Relaxed structures from a DFT study of Ag on Ti's site in SrTiO3 (Pm-3m)

They can include metastable forms and reference structures, such as a clean host or a free molecule. Learned potentials proposed many of the starting structures, and made any amorphous part.

A periodic cell (AgO36Sr12Ti11, charge -3), relaxed in r2SCAN with forces of up to 0.16 eV/Å left:
60
Lattice="3.9067 7.8133 3.9067 3.9067 3.9067 -7.8133 -3.9067 7.8133 -3.9067" pbc="T T T"
O -0.014 9.888 -9.69
O 2.029 9.962 -7.827
Sr -0.014 11.666 -7.848
Sr 3.875 15.622 -7.788
Sr 3.978 7.743 -7.733
O 1.589 13.489 -7.588
O 3.706 5.689 -6.111
O 2.098 7.853 -6.02
O 0.02 9.616 -6.028
O 3.869 13.513 -6.044
O 2.096 15.638 -5.984
Ti 1.947 5.825 -5.855
Ti 1.976 9.757 -5.861
Ti -1.928 9.742 -5.841
O 3.877 10.022 -5.836
Ti 1.949 13.636 -5.84
Ti 5.869 13.665 -5.846
O -0.035 6.124 -5.749
O -2.107 7.841 -5.688
O 5.665 15.569 -5.726
O 5.61 8.015 -5.606
O 1.782 11.715 -5.624
O -1.78 10.108 -4.1
Sr 0.008 3.875 -3.872
O 2.023 6.053 -3.908
Sr 3.914 7.747 -3.872
Sr -3.867 7.784 -3.886
Sr 0.041 7.842 -3.933
O 1.911 9.591 -3.928
O 5.959 10.011 -3.885
Sr 0.034 11.735 -3.858
Sr 3.94 11.681 -3.943
O 5.612 13.545 -3.935
O 2.037 13.851 -3.865
Sr 3.904 15.601 -3.901
O -1.771 7.564 -2.332
O 2.112 3.953 -2.213
O 3.95 9.573 -2.072
O 2.262 11.753 -2.147
O 0.006 5.603 -1.993
Ti 5.852 9.746 -1.955
O 0.005 13.548 -2.036
Ti -1.926 5.817 -1.949
Ti 1.967 5.816 -1.941
Ag -1.867 9.676 -1.896
Ti 1.981 9.736 -1.945
O 0.248 10.174 -1.852
Ti 2.006 13.614 -1.933
O -0.015 2.103 -1.825
O 1.73 7.82 -1.83
O 5.631 11.733 -1.784
O 3.839 6.053 -1.726
O 1.834 5.723 0.009
Sr -0.001 7.793 -0.011
Sr 3.937 7.819 0.044
O 5.751 9.649 -0.032
O 2.136 9.882 0.004
O 1.857 13.371 -0.035
O 2.088 7.855 1.809
Ti 1.97 5.854 1.962

A periodic cell (AgO36Sr12Ti11, charge -1, atomic moments summing to 2 μB), relaxed in r2SCAN:
60
Lattice="3.9067 7.8133 3.9067 3.9067 3.9067 -7.8133 -3.9067 7.8133 -3.9067" pbc="T T T"
Ti 1.96 9.753 -9.758
O 0.002 9.961 -9.715
O 2.024 9.802 -7.814
Sr 0.004 11.717 -7.812
Sr 3.898 11.726 -7.82
Sr 3.893 15.635 -7.796
O 1.843 13.586 -7.701
O 0.018 9.568 -5.961
O 3.788 5.541 -5.927
Ti 1.943 5.867 -5.861
O 2.166 7.809 -5.912
Ti -1.945 9.766 -5.878
Ti 1.963 9.775 -5.857
O 3.907 13.48 -5.912
O 2.143 15.634 -5.892
O -0.009 6.076 -5.803
O 5.556 7.927 -5.78
O 3.895 10.026 -5.82
O 1.741 11.71 -5.768
Ti 1.943 13.673 -5.843
O 5.655 15.61 -5.812
O -1.845 9.853 -4.02
O 1.985 5.944 -3.897
Sr 0.01 7.83 -3.927
Sr 3.896 7.796 -3.887
O 1.921 9.681 -3.918
O 5.922 9.864 -3.896
Sr -0.005 11.722 -3.908
Sr 3.912 11.734 -3.909
O 5.775 13.622 -3.913
O 2.01 13.723 -3.897
Sr 3.898 15.616 -3.911
O 2.164 3.915 -2.046
O 0.011 5.599 -1.994
Ti 1.942 5.85 -1.957
O -1.65 7.698 -2.034
O 3.914 9.55 -2.011
Ag -1.954 9.766 -1.954
Ti 1.962 9.759 -1.952
Ti 5.856 9.781 -1.963
O 2.207 11.728 -2.024
O -0.003 13.479 -2.006
O -0.002 2.145 -1.902
O 3.887 6.058 -1.853
O 1.74 7.816 -1.902
O 0.117 10.085 -1.888
O 5.605 11.711 -1.883
Ti 1.956 13.657 -1.944
O 1.762 15.618 -1.922
Sr 0.007 3.898 0.006
O 1.881 5.823 0
Sr 3.915 7.823 0.004
O 5.803 9.717 -0.01
O 2.036 9.817 0.005
Sr 3.899 11.705 0.002
O 1.89 13.575 -0.011
Sr 0.011 15.617 -0.018
Ti 1.945 5.872 1.944
O 2.157 7.829 1.905
Ti 1.952 9.766 1.953

A periodic cell (AgO36Sr12Ti11, charge +1), relaxed in r2SCAN with forces of up to 0.11 eV/Å left:
60
Lattice="3.9067 7.8133 3.9067 3.9067 3.9067 -7.8133 -3.9067 7.8133 -3.9067" pbc="T T T"
O 0.01 9.905 -9.762
Ti 1.977 9.734 -9.741
O 1.963 5.964 -7.81
Sr 0 7.819 -7.793
O 1.956 9.656 -7.809
Sr 0.014 11.727 -7.804
Sr 3.941 11.73 -7.777
O 1.957 13.904 -7.785
Sr 3.912 15.624 -7.804
O 5.649 7.831 -6.036
O 1.86 11.735 -5.969
O 5.746 15.646 -5.957
Ti 1.913 5.881 -5.858
O 0.019 5.974 -5.854
O 0.014 9.669 -5.863
Ti -1.952 9.784 -5.9
O 3.891 5.62 -5.831
O 2.094 7.811 -5.767
Ti 1.95 9.774 -5.841
O 3.918 9.905 -5.849
O 3.92 13.57 -5.843
Ti 1.966 13.669 -5.804
O 2.064 15.644 -5.73
O 1.963 2.055 -3.887
Sr 0.021 3.913 -3.907
O 1.946 5.78 -3.893
O -1.948 5.981 -3.898
Sr 0.004 7.822 -3.892
Sr 3.922 7.816 -3.909
O -1.931 9.558 -3.922
O 5.871 9.662 -3.899
O 1.966 9.862 -3.906
Sr -0.003 11.725 -3.897
Sr 3.9 11.727 -3.89
O 1.95 13.584 -3.913
O 1.855 15.622 -2.069
Ti 1.971 5.866 -1.958
O 1.825 7.83 -2.03
O 3.9 9.666 -1.951
Ti 5.907 9.775 -1.984
O 0.028 10.025 -1.957
O 5.731 11.716 -2.034
O 0.002 2.072 -1.949
O 0.003 5.734 -1.946
O 3.907 5.973 -1.944
Ag -1.945 9.773 -1.944
Ti 2.007 9.758 -1.941
O 2.096 11.737 -1.858
O 0.005 13.55 -1.941
Ti 1.922 13.68 -1.906
O 2.062 3.906 -1.833
O -1.727 7.808 -1.759
Sr 0.008 0.017 0.006
Sr -0.018 3.914 -0.019
O 1.968 5.982 0.011
Sr 3.922 7.821 -0.006
O 1.964 9.678 0.013
Ti 1.945 5.904 1.943
Ti 1.96 9.771 1.96
O 2.083 7.806 2.067

A periodic cell (AgO36Sr12Ti11, charge -2, atomic moments summing to 1 μB), relaxed in r2SCAN with forces of up to 0.12 eV/Å left:
60
Lattice="3.9067 7.8133 3.9067 3.9067 3.9067 -7.8133 -3.9067 7.8133 -3.9067" pbc="T T T"
O -0.008 9.924 -9.749
O 1.969 9.889 -7.813
Sr 0.02 11.702 -7.821
Sr 3.89 15.614 -7.816
O 1.915 13.441 -7.689
O 2.155 7.815 -5.977
O 2.113 15.627 -6.006
O 3.771 5.559 -5.861
Ti 1.954 5.863 -5.854
O -0.019 6.071 -5.851
O 0.013 9.572 -5.918
Ti -1.935 9.759 -5.861
Ti 1.983 9.794 -5.851
Ti 5.858 9.799 -5.858
O 3.869 10.096 -5.884
O 3.894 13.485 -5.857
Ti 1.947 13.669 -5.85
O 1.719 11.709 -5.671
O 5.652 15.568 -5.729
O 5.52 8.06 -5.643
Sr 0.029 7.84 -3.951
O -1.913 10.005 -4.029
O 1.92 6.025 -3.897
Sr -3.879 7.818 -3.884
Sr 3.882 7.785 -3.862
O 1.973 9.602 -3.923
O 5.894 10.015 -3.885
Sr -0.017 11.737 -3.89
Sr 3.934 11.74 -3.915
O 5.826 13.538 -3.903
O 1.958 13.824 -3.892
Sr 3.896 15.621 -3.906
O 1.936 17.434 -3.925
O -1.657 7.565 -2.216
O 2.172 3.919 -2.146
O 2.197 11.729 -2.132
Ti 1.938 5.832 -1.954
O 3.921 9.553 -1.972
Ti 1.959 9.763 -1.951
Ti 5.854 9.79 -1.964
O -0.001 13.506 -1.969
O 0.005 2.14 -1.95
O 0.026 5.541 -1.93
Ti -1.939 5.823 -1.944
O 3.884 6.057 -1.906
Ag -1.949 9.766 -1.949
O 0.137 10.071 -1.944
Ti 1.966 13.641 -1.934
O 1.742 7.814 -1.848
O 5.612 11.711 -1.789
O 1.785 15.626 -1.805
Sr 0.033 3.887 0.034
O 1.937 5.752 -0.008
Sr -0.023 7.838 -0.029
Sr 3.919 7.815 0.003
O 1.99 9.901 -0.007
Sr 3.893 11.693 0.016
O 1.921 13.408 -0.032
O 2.146 7.868 1.813
Ti 1.964 9.765 1.959

A periodic cell (AgO36Sr12Ti11, atomic moments summing to 1 μB), relaxed in r2SCAN:
60
Lattice="3.9067 7.8133 3.9067 3.9067 3.9067 -7.8133 -3.9067 7.8133 -3.9067" pbc="T T T"
O 0 9.889 -9.759
O 1.959 5.981 -7.8
Sr 0.001 7.817 -7.8
Sr 3.889 7.805 -7.829
O 1.959 9.585 -7.795
Sr 0.005 11.725 -7.815
O 1.949 13.896 -7.769
Sr 3.912 15.633 -7.804
O 5.639 7.954 -6.044
O 1.809 11.735 -5.992
O 5.724 15.61 -5.977
Ti 1.93 5.882 -5.852
O 0.023 5.999 -5.851
O 0.019 9.638 -5.861
Ti -1.945 9.785 -5.883
O 3.903 9.984 -5.853
O 3.878 5.62 -5.836
Ti 1.957 9.775 -5.847
O 3.908 13.548 -5.845
Ti 1.96 13.668 -5.821
O 2.124 7.811 -5.722
O 2.068 15.644 -5.716
O 1.966 2.077 -3.883
Sr 0.014 3.909 -3.907
O 1.948 5.754 -3.888
O -1.945 5.961 -3.908
Sr -3.897 7.821 -3.899
Sr -0.007 7.82 -3.901
Sr 3.929 7.821 -3.897
O -1.933 9.559 -3.935
O 5.866 9.68 -3.89
O 1.971 9.887 -3.91
Sr 0.009 11.729 -3.889
Sr 3.907 11.732 -3.89
O 1.953 13.563 -3.915
O 1.797 7.83 -2.076
O 1.853 15.623 -2.081
O 0.013 2.092 -1.952
Ti 1.965 5.866 -1.951
Ti 5.897 9.775 -1.974
O 0.043 10.022 -1.96
O 5.715 11.718 -2.033
O 0.018 5.657 -1.944
Ti -1.922 5.839 -1.922
O 3.902 6.002 -1.938
O 3.898 9.641 -1.948
Ag -1.946 9.774 -1.945
Ti 1.991 9.759 -1.946
O 2.114 11.736 -1.858
O 0.014 13.564 -1.945
Ti 1.931 13.679 -1.916
O 2.112 3.905 -1.807
O -1.719 7.687 -1.754
O 1.962 6.055 -0.003
Sr 0.031 7.836 0.03
Sr 3.921 7.824 0.001
O 1.963 9.659 0.003
Ti 1.937 5.895 1.937
Ti 1.961 9.773 1.961
O 2.104 7.843 2.086

A periodic cell (AgO78Sr26Ti25, charge -3), relaxed in r2SCAN:
130
Lattice="11.72 3.9067 0 0 11.72 -3.9067 3.9067 0 11.72" pbc="T T T"
O 2.174 11.495 -2.308
O 7.856 13.477 -2.072
O 3.923 9.52 -1.993
Ti 1.948 9.756 -1.95
Ti 9.77 9.765 -1.95
O 9.909 11.72 -2.043
Ti 9.742 13.683 -1.97
Ti 5.833 9.767 -1.948
O 7.797 9.916 -1.911
O 5.677 11.72 -1.878
O 11.706 13.807 -1.894
O 1.791 7.767 -1.824
O 2.13 2.259 -0.214
Sr 3.94 3.923 0.026
Sr 7.826 3.897 -0.039
O 1.877 5.717 -0.013
O 9.532 5.797 -0.019
O 5.916 5.981 -0.014
Sr 3.915 7.809 0.002
Sr 7.808 7.828 0.018
O 5.798 9.68 -0.019
O 9.799 9.894 0.003
O 2.003 9.963 -0.007
Sr 7.815 11.721 -0.013
Sr 11.705 11.732 -0.008
Sr 3.872 11.751 -0.029
O 9.685 13.602 0
Sr 11.776 7.758 0.064
O 11.508 5.662 1.722
O 6.14 3.962 1.825
O 2.085 7.892 1.8
O 5.975 11.745 1.793
O 3.899 5.75 1.881
Ti 1.955 5.872 1.95
O 9.901 7.863 1.876
O 7.798 9.673 1.897
Ti 1.955 9.782 1.946
Ti 9.797 9.773 1.946
O 11.714 13.589 1.863
Ag 1.994 1.915 1.991
Ti 5.872 1.959 1.962
Ti 5.891 5.844 1.962
Ti 9.752 5.852 1.954
O 5.692 7.858 2.038
Ti 5.858 9.768 1.957
O 3.898 9.953 1.989
O 11.677 10.054 1.987
O 9.591 11.765 2.046
Ti 9.756 13.671 1.956
O 4.128 2.315 2.084
O 9.52 3.905 2.06
O 7.761 6.12 2.058
O 1.671 4.133 2.207
O 6.05 2.061 3.902
Sr 3.875 3.945 3.914
Sr 7.801 3.928 3.932
Sr 11.665 3.897 3.888
O 5.741 5.743 3.889
O 9.843 5.962 3.928
O 2.008 6.117 3.941
Sr 3.915 7.833 3.894
Sr 7.83 7.844 3.905
O 9.704 9.704 3.905
O 5.901 9.917 3.878
Sr 3.896 11.722 3.912
Sr 7.79 11.715 3.878
Sr 11.715 11.747 3.911
O 13.609 13.53 3.918
O 9.893 13.789 3.892
Sr 11.711 7.774 3.956
O 1.625 1.769 4.135
O 5.957 7.819 5.633
O 3.895 1.872 5.709
Ti 5.859 1.948 5.849
O 9.859 3.933 5.769
O 7.783 5.775 5.769
O 13.76 7.857 5.76
O 3.901 9.677 5.773
O 11.704 9.678 5.808
Ti 13.68 9.787 5.846
O 9.871 11.73 5.76
Ti 9.753 13.686 5.847
O 5.731 3.929 5.946
Ti 5.866 5.875 5.855
Ti 9.783 5.866 5.886
Ti 13.673 5.851 5.883
O 3.888 5.994 5.928
O 9.635 7.836 5.941
Ti 5.853 9.752 5.876
Ti 9.767 9.773 5.855
O 7.802 9.892 5.894
Ti 13.671 13.674 5.856
O 11.724 13.793 5.916
O 7.814 2.112 5.974
O 5.758 11.718 5.98
O 13.551 11.749 6.04
O 13.566 3.914 6.108
O 11.656 6.003 6.102
O 5.726 1.828 7.744
Sr 7.836 11.754 7.75
Sr 3.909 3.917 7.813
Sr 7.81 3.916 7.798
Sr 11.708 3.913 7.824
O 9.58 5.777 7.824
O 5.908 6.045 7.777
Sr 3.887 7.799 7.825
Sr 7.812 7.803 7.811
Sr 11.745 7.842 7.842
O 5.784 9.501 7.752
O 13.603 9.68 7.826
O 9.8 9.878 7.804
Sr 3.94 11.706 7.82
Sr 11.709 11.707 7.809
O 9.703 13.589 7.777
O 13.766 13.813 7.811
O 13.768 6.023 7.871
O 5.945 3.942 9.488
O 7.835 1.841 9.567
O 11.683 5.734 9.628
O 13.767 3.916 9.669
O 3.885 5.718 9.706
O 9.921 7.811 9.657
Ti 5.859 1.966 9.758
Ti 5.857 5.853 9.77
Ti 9.769 5.874 9.763
Ti 13.671 5.873 9.781
O 3.881 2.062 9.876
O 9.645 3.913 9.852
O 7.793 5.984 9.852
O 13.519 7.83 9.893

A periodic cell (AgO78Sr26Ti25, charge -1, atomic moments summing to 2 μB), relaxed in r2SCAN:
130
Lattice="11.72 3.9067 0 0 11.72 -3.9067 3.9067 0 11.72" pbc="T T T"
O 3.921 9.537 -1.989
Ti 1.954 9.754 -1.955
Ti 5.843 9.769 -1.952
Ti 9.764 9.774 -1.955
O 2.205 11.604 -2.033
O 9.931 11.715 -1.986
O 7.828 13.468 -2.006
Ti 9.76 13.687 -1.959
O 1.776 7.799 -1.915
O 7.815 9.913 -1.921
O 5.69 11.708 -1.924
O 11.717 13.838 -1.914
O 2.041 2.032 -0.117
Sr 3.907 3.905 -0.005
Sr 7.816 3.906 -0.02
O 1.913 5.826 -0.006
O 9.673 5.823 -0.006
O 5.899 5.894 -0.001
Sr 3.91 7.809 0.004
Sr 7.811 7.819 0.004
Sr 11.729 7.806 0.005
O 5.826 9.727 -0.005
O 1.993 9.802 0.006
O 9.8 9.806 0.005
Sr 3.897 11.726 -0.005
Sr 7.818 11.714 -0.004
Sr 11.713 11.726 -0.003
O 9.728 13.64 0.001
O 6.089 3.917 1.907
O 11.602 5.614 1.883
O 3.909 5.698 1.913
O 2.128 7.829 1.914
O 9.936 7.825 1.922
O 7.812 9.62 1.92
O 6.012 11.723 1.903
O 11.726 13.531 1.908
Ag 1.954 1.954 1.953
Ti 5.879 1.957 1.952
O 4.026 2.199 2.025
O 9.537 3.896 1.999
O 1.703 4.024 2.031
Ti 5.867 5.848 1.957
Ti 1.949 5.876 1.956
Ti 9.75 5.855 1.954
O 7.8 6.064 2.004
O 5.697 7.819 1.985
Ti 1.957 9.766 1.953
Ti 5.864 9.758 1.956
Ti 9.782 9.764 1.952
O 3.909 9.93 1.985
O 11.705 9.996 1.989
O 9.594 11.732 1.989
Ti 9.764 13.666 1.956
O 5.956 1.987 3.911
Sr 3.897 3.913 3.919
Sr 7.811 3.907 3.926
Sr 11.719 3.909 3.914
O 5.808 5.809 3.901
O 1.993 5.949 3.924
O 9.794 5.903 3.919
Sr 3.913 7.814 3.911
Sr 7.818 7.82 3.91
Sr 11.714 7.803 3.93
O 9.733 9.732 3.907
O 5.898 9.806 3.896
Sr 3.907 11.719 3.908
Sr 7.807 11.711 3.898
Sr 11.722 11.732 3.919
O 13.64 13.607 3.917
O 9.845 13.714 3.901
O 1.864 1.874 4.024
O 3.914 1.814 5.821
O 9.906 3.912 5.824
O 7.805 5.724 5.822
O 5.995 7.808 5.782
O 13.804 7.825 5.835
O 3.912 9.633 5.821
O 11.719 9.64 5.83
O 9.897 11.718 5.825
Ti 5.862 1.944 5.85
O 7.822 2.112 5.925
O 5.72 3.908 5.893
Ti 5.863 5.86 5.861
Ti 9.771 5.856 5.866
Ti 13.67 5.855 5.885
O 3.903 5.995 5.898
O 9.635 7.815 5.894
Ti 5.857 9.765 5.862
Ti 9.767 9.765 5.86
Ti 13.679 9.768 5.859
O 7.815 9.893 5.889
O 5.731 11.709 5.883
O 13.54 11.726 5.937
Ti 9.759 13.679 5.854
Ti 13.671 13.674 5.857
O 11.729 13.809 5.896
O 13.53 3.897 5.96
O 11.702 6.001 5.957
O 5.809 1.901 7.794
Sr 3.91 3.908 7.811
Sr 7.819 3.911 7.81
Sr 11.712 3.904 7.817
O 9.687 5.82 7.819
O 5.894 5.924 7.803
O 13.725 5.914 7.832
Sr 3.901 7.813 7.808
Sr 7.81 7.801 7.803
Sr 11.726 7.822 7.824
O 5.82 9.679 7.795
O 13.637 9.727 7.823
O 9.8 9.8 7.812
Sr 3.918 11.715 7.799
Sr 7.82 11.731 7.79
Sr 11.716 11.713 7.808
O 9.74 13.631 7.801
O 13.726 13.726 7.818
O 7.83 1.813 9.669
Ti 5.863 1.96 9.742
O 6.004 3.917 9.669
O 13.814 3.905 9.729
O 3.904 5.695 9.735
O 11.711 5.701 9.702
O 9.939 7.801 9.731
O 3.899 2.092 9.804
O 9.627 3.902 9.803
Ti 5.855 5.863 9.769
Ti 9.768 5.869 9.766
Ti 13.672 5.867 9.775
O 7.807 6.005 9.814
O 13.522 7.809 9.817

A periodic cell (AgO78Sr26Ti25, charge +1), relaxed in r2SCAN:
130
Lattice="11.72 3.9067 0 0 11.72 -3.9067 3.9067 0 11.72" pbc="T T T"
O 1.834 7.835 -2.056
O 3.902 9.648 -1.953
Ti 1.969 9.705 -1.954
Ti 5.865 9.773 -1.955
Ti 9.767 9.77 -1.959
O 7.813 9.872 -1.959
O 5.738 11.723 -2.015
Ti 9.805 13.678 -1.955
O 11.712 13.797 -1.955
O 5.96 7.818 -1.883
O 9.868 11.725 -1.884
O 7.794 13.546 -1.948
O 2.121 11.704 -1.811
O 1.932 1.811 -0.019
O 5.871 2.023 0.002
Sr 3.896 3.901 -0.001
Sr 7.805 3.907 -0.017
O 5.868 5.79 0.003
O 9.77 5.936 -0.009
O 1.959 5.974 0
Sr 3.914 7.818 0.001
Sr 7.8 7.825 -0.001
Sr 11.701 7.806 -0.009
O 1.946 9.653 0
O 9.762 9.696 -0.003
O 5.865 9.841 0.003
Sr 3.924 11.725 0.009
Sr 7.828 11.708 0.001
Sr 11.709 11.717 -0.001
O 9.757 13.744 -0.004
O 1.785 3.923 1.81
Ti 5.92 1.947 1.934
O 3.924 2.133 1.936
O 9.631 3.907 1.878
O 7.831 5.987 1.947
O 5.757 7.809 1.881
Ti 1.95 9.804 1.95
O 3.904 9.857 1.948
O 9.665 11.717 1.886
O 11.722 13.562 1.949
Ag 1.953 1.953 1.953
O 5.994 3.907 2.03
O 3.913 5.737 1.954
O 11.701 5.679 1.97
Ti 1.934 5.919 1.954
Ti 5.818 5.855 1.955
Ti 9.705 5.865 1.973
O 9.887 7.811 2.014
O 7.814 9.662 1.958
Ti 5.859 9.761 1.958
Ti 9.762 9.761 1.955
O 11.723 9.886 1.953
O 5.955 11.72 2.046
Ti 9.767 13.672 1.951
O 2.069 7.792 2.057
O 5.856 1.877 3.914
O 1.971 2.097 3.925
Sr 3.901 3.91 3.908
Sr 7.819 3.907 3.923
Sr 11.728 3.911 3.907
O 1.957 5.758 3.904
O 9.753 5.792 3.904
O 5.872 5.933 3.906
Sr 3.913 7.826 3.922
Sr 7.803 7.82 3.919
Sr 11.72 7.814 3.904
O 5.855 9.684 3.909
O 9.769 9.83 3.905
Sr 3.907 11.708 3.909
Sr 7.826 11.711 3.901
Sr 11.713 11.734 3.914
O 9.768 13.61 3.905
O 13.674 13.756 3.9
Ti 5.861 1.946 5.822
O 5.77 3.903 5.789
O 13.582 3.898 5.76
O 9.684 7.812 5.797
O 5.777 11.725 5.761
O 13.598 11.72 5.778
O 3.909 1.856 5.88
O 7.811 2.044 5.868
O 9.861 3.905 5.925
O 7.813 5.773 5.865
O 3.906 5.941 5.854
Ti 5.861 5.854 5.861
Ti 9.769 5.862 5.867
O 11.72 5.942 5.854
Ti 13.669 5.875 5.921
O 5.937 7.814 5.942
O 3.907 9.688 5.864
O 11.721 9.689 5.86
Ti 5.862 9.762 5.867
O 7.811 9.847 5.86
Ti 9.766 9.766 5.861
Ti 13.672 9.769 5.853
O 9.847 11.723 5.923
Ti 9.759 13.674 5.854
Ti 13.671 13.679 5.857
O 11.719 13.761 5.853
O 13.755 7.809 5.958
O 5.867 2.051 7.833
Sr 3.906 3.917 7.81
Sr 7.821 3.907 7.801
Sr 11.71 3.907 7.827
O 5.858 5.78 7.819
O 13.665 5.764 7.792
O 9.763 5.925 7.814
Sr 3.898 7.802 7.797
Sr 7.819 7.799 7.808
Sr 11.707 7.821 7.819
O 9.764 9.703 7.815
O 13.679 9.849 7.81
O 5.857 9.867 7.816
Sr 3.91 11.715 7.812
Sr 7.812 11.719 7.817
Sr 11.729 11.714 7.799
O 13.66 13.604 7.813
Ti 5.86 1.935 9.705
O 3.903 2.05 9.745
O 9.671 3.91 9.701
O 13.577 7.813 9.675
O 7.81 1.873 9.773
O 13.762 3.911 9.836
O 3.908 5.769 9.773
Ti 5.861 5.821 9.77
O 11.721 5.771 9.757
Ti 9.764 5.863 9.771
Ti 13.672 5.863 9.804
O 7.81 5.973 9.771
O 5.949 3.916 9.865

A periodic cell (AgO78Sr26Ti25, charge -2, atomic moments summing to 1 μB), relaxed in r2SCAN:
130
Lattice="11.72 3.9067 0 0 11.72 -3.9067 3.9067 0 11.72" pbc="T T T"
Sr 0.026 11.724 -3.898
O 2.246 11.486 -2.222
O 9.919 11.709 -2.056
O 3.94 9.479 -1.954
Ti 1.953 9.751 -1.957
Ti 5.833 9.753 -1.95
Ti 9.762 9.767 -1.964
O 7.815 9.9 -1.958
O 7.835 13.464 -1.977
Ti 9.751 13.692 -1.963
O 5.686 11.704 -1.873
O 11.712 13.815 -1.948
O 1.793 7.753 -1.842
O 1.978 2.164 -0.128
Sr 3.918 3.912 -0.013
Sr 7.831 3.903 -0.028
O 1.946 5.737 -0.012
O 9.711 5.767 -0.008
O 5.86 5.96 -0.011
Sr 3.916 7.796 0.005
Sr 7.813 7.823 0.002
Sr 11.746 7.809 0.014
O 5.859 9.662 -0.011
O 1.954 9.901 -0.003
O 9.762 9.872 -0.002
Sr 3.884 11.726 -0.02
Sr 7.816 11.71 -0.013
Sr 11.711 11.74 -0.013
O 9.758 13.581 -0.001
O 6.103 3.927 1.838
O 2.11 7.88 1.826
O 6.005 11.729 1.821
Ag 1.956 1.957 1.949
O 11.577 5.589 1.94
O 3.907 5.714 1.938
Ti 9.765 5.86 1.948
O 9.94 7.836 1.863
O 7.807 9.631 1.944
Ti 1.965 9.769 1.949
Ti 9.798 9.782 1.944
O 3.909 9.951 1.946
O 11.678 10.073 1.944
O 11.714 13.555 1.938
Ti 5.867 1.954 1.951
O 4.051 2.23 1.96
Ti 5.88 5.843 1.956
Ti 1.956 5.881 1.955
O 7.789 6.076 1.964
O 5.698 7.828 2.043
Ti 5.87 9.763 1.957
O 9.566 11.748 2.049
Ti 9.762 13.666 1.951
O 9.523 3.892 2.054
O 1.627 4.147 2.181
O 5.916 2.052 3.904
Sr 3.889 3.905 3.896
Sr 7.799 3.91 3.927
Sr 11.713 3.904 3.913
O 5.835 5.732 3.891
O 9.737 5.966 3.918
Sr 3.919 7.826 3.903
Sr 7.82 7.827 3.891
Sr 11.684 7.796 3.948
O 9.759 9.676 3.903
O 5.865 9.89 3.889
O 13.691 10.012 3.939
Sr 3.911 11.72 3.906
Sr 7.797 11.715 3.903
Sr 11.721 11.749 3.914
O 13.673 13.543 3.919
O 9.803 13.783 3.898
O 1.93 1.749 4.024
O 5.976 7.799 5.667
O 13.777 7.833 5.734
O 9.886 3.918 5.757
O 3.911 9.649 5.837
Ti 13.676 9.781 5.838
O 9.879 11.719 5.756
O 3.915 1.838 5.863
Ti 5.863 1.945 5.854
O 7.816 2.122 5.884
O 7.799 5.741 5.855
Ti 13.674 5.849 5.861
Ti 5.855 5.863 5.858
Ti 9.763 5.851 5.859
O 3.9 5.984 5.871
O 11.699 5.988 5.902
O 11.716 9.659 5.853
Ti 5.86 9.755 5.876
Ti 9.766 9.765 5.858
O 7.815 9.878 5.855
Ti 9.768 13.68 5.854
Ti 13.681 13.675 5.857
O 11.731 13.795 5.852
O 5.725 3.91 5.952
O 9.648 7.819 5.95
O 5.757 11.706 5.976
O 13.557 11.737 6.033
O 13.541 3.91 6.05
O 5.853 1.815 7.784
Sr 3.902 3.906 7.806
Sr 7.819 3.906 7.8
Sr 11.71 3.911 7.82
O 9.727 5.754 7.811
O 5.858 5.995 7.787
O 13.677 5.998 7.831
Sr 3.896 7.801 7.813
Sr 7.812 7.787 7.804
Sr 11.734 7.817 7.811
O 5.838 9.518 7.765
O 13.663 9.648 7.816
O 9.769 9.864 7.805
Sr 7.851 11.739 7.762
Sr 11.717 11.708 7.819
O 9.792 13.569 7.791
O 13.699 13.806 7.815
O 5.984 3.911 9.563
O 7.831 1.83 9.711
O 13.799 3.906 9.661
O 11.713 5.702 9.734
O 9.95 7.791 9.661
Ti 5.862 1.968 9.756
O 3.897 2.067 9.753
O 3.899 5.685 9.758
Ti 5.851 5.864 9.77
Ti 9.772 5.867 9.765
Ti 13.675 5.867 9.763
O 7.814 5.977 9.771
O 9.647 3.901 9.861
O 13.529 7.808 9.886
